2H-CuInO2 (P63/mmc) (-3% biaxial strain in the (0001) plane) was studied in PBE+D3(BJ), where its theoretical band gap equals 0.26 eV.
Within r2SCAN, TaLi₂SbO₆ (R3) (under biaxial strain of -1% in the (0001) plane) is found to have a theoretical band gap of 3.86 eV.
Measurements on unstrained BaZrS3 (distorted perovskite, Pnma) find a band gap of 1.81 eV (ceramic, 300 K, photoluminescence). Within PBE0@PBE, perovskite BaZrS3 (Pnma) (+1.5% biaxial strain in the (010) plane) is found to have a theoretical band gap of 2.70 eV.
Within PBE, HfSi₃O₈ (C2/m) is found to have a theoretical band gap of 3.40 eV.
Within PBE+D3(BJ), MgHgI4 (P-4m2) is found to have a theoretical band gap of 1.80 eV.
Al₂GaInO₆ (Cm) (under biaxial strain of -1% in the (001) plane) was studied in HSE06@PBE, where its theoretical band gap equals 4.56 eV.
Within LDA, a sheet of CdSeMoO₆ (biaxial in-plane strain ε = -1.5%) is found to have a theoretical band gap of 3.31 eV.
When MoWS2Se2 (alloy, P63/mmc) is measured, the optical gap is 1.74 eV (nanostructure, UV-Vis absorbance). Within optB88-vdW, MoWS₂Se₂ (P3m1) is found to have a theoretical band gap of 0.32 eV.
A sheet of Pt2STe was studied in HSE06, where its theoretical band gap equals 0.00 eV.
MgNa₂SiO₄ (C222₁) was studied in HSE06@PBE, where its theoretical band gap equals 5.49 eV.
Within r2SCAN, Al₂Ga₃InN₆ (Cm) (under biaxial strain of +2% in the (001) plane) is found to have a theoretical band gap of 1.99 eV.
NbBiPb₂O₆ (P4/mmm) (at the lattice parameters of Ba₂BiNbO₆) was studied in MS2, where its theoretical band gap equals 0.00 eV.